Computed values

Cs2PdS2 (Cmc21) | HSE06 hybrid DFT | V/N 30.3 Å³/atom
Ti2NbN3 (Immm), -1% biaxial strain in the (010) plane | r2SCAN meta-GGA | V/N 9.8 Å³/atom
Co2ZrSi2 (I4/mmm), -2% uniaxial strain along [100] | mBEEF | V/N 12.9 Å³/atom
C16H6N4O4 (P21), at 6 GPa | HSE06+D3(BJ) (remark: doubtful: the cell isn't fully relaxed) | V/N 8.7 Å³/atom [expt.: C16H6N4O4 (P21) at ambient pressure: volume 10.83 Å³/atom (100 K, diffraction)]